DFT results

Compound	Space group	experiment	Theory	Mean atomic volume [Å3/atom]
BaMg2Si2	I4/mmm	volume 23.98 Å³/atom (diffraction)	r²SCAN	23.8